{"compound": "PtCo₂Pd intermetallic", "space_group": "P4mm, no. 99", "method": "vdW-DF-cx", "net magnetic moment μ [μB per atom]": 1.0}
{"compound": "Ca₃GeN₃", "space_group": "R-3, no. 148", "method": "PET-MAD-S 1.6 (machine-learned potential)", "average volume per atom [A^3/atom]": 16}
{"compound": "TiMo₆Ga intermetallic", "space_group": "Amm2, no. 38", "method": "PET-OMat-S (machine-learned potential)", "bulk elastic modulus [GPa]": 200}
{"compound": "Nd₂Ni₂Ga intermetallic", "space_group": "Immm, no. 71", "method": "DFT-r2SCAN", "mean density of states in a window of roughly ±0.2 eV centred on E_F [states/eV per atom]": 1.077, "near-E_F spin polarization [%]": 35.71, "maximum spin magnetic moment on a single atom [μB]": 3.202}
{"compound": "MgRhCuZn", "space_group": "Pmmm", "method": "DFT-r2SCAN", "mean density of states in a window of roughly ±0.2 eV centred on E_F [states/eV per atom]": 0.263, "mean Fermi velocity ⟨v_F⟩ [10⁵ m/s]": 7.007, "Drude plasma energy ħω_p averaged over directions [eV]": 5.627, "product of resistivity and electron mean free path, averaged over directions [10⁻¹⁶ Ω m²]": 12.73}
{"compound": "Hg₂MnS₂Se₂Zn", "space_group": "Cm, no. 8", "method": "optB88-vdW", "remark": "not the ground state; doubtful: it includes the strain energy of another functional's geometry", "ΔH_f [eV atom⁻¹]": -0.4}
{"compound": "Ba₂Br₂O₂Zn", "space_group": "C2/m, no. 12", "method": "rVV10", "remark": "doubtful", "m_h* (harmonic average over directions) [m₀]": 2.155}
{"compound": "Sb2SnSe5", "space_group": "P1", "system": "-1.6% biaxial strain in the (001) plane", "method": "SevenNet-l3i5+D3(BJ) (machine-learned potential)", "energy difference ΔE with respect to the unstrained lattice [meV/atom]": 1.088, "average in-plane stress (tensile positive) [GPa]": -0.353}
{"compound": "Lu₃NbO₇ (lutetium niobium oxide)", "space_group": "Cmcm, no. 63", "method": "r2SCAN+D3(BJ)-ATM", "remark": "without LO-TO splitting", "highest Γ-point phonon frequency [1/cm]": 929}
{"compound": "magnesium tungsten oxide", "space_group": "Cmcm, no. 63", "method": "DFT-HSE06", "calculated minimum direct band gap [eV]": 6.217, "measured": "MgWO4 (wolframite, monoclinic, P2/c): band gap 4.06 eV"}
{"compound": "KCsLiVTe4", "space_group": "I-4", "method": "DFT (LDA)", "calculated VBM–CBM gap [eV]": 0.6}
{"compound": "Ba₂PbF₆ (barium lead fluoride)", "space_group": "Immm, no. 71", "system": "+1.6% (010) biaxial strain, out-of-plane dimension fixed", "method": "DFT-HSE06", "lowest optical phonon frequency at Γ (imaginary shown as negative) [1/cm]": -58.57}